At the PBEsol level, Cs₂HgBr₄ in P2₁ shows a volume of 39.7 Å3/atom. As measured, Cs2HgBr4 (Pnma) has a volume of 40.19 Å³/atom (diffraction).

According to LDA, Mg2AgCd in Fm-3m (at 8 GPa) has a volume of 16.5 Å3/atom.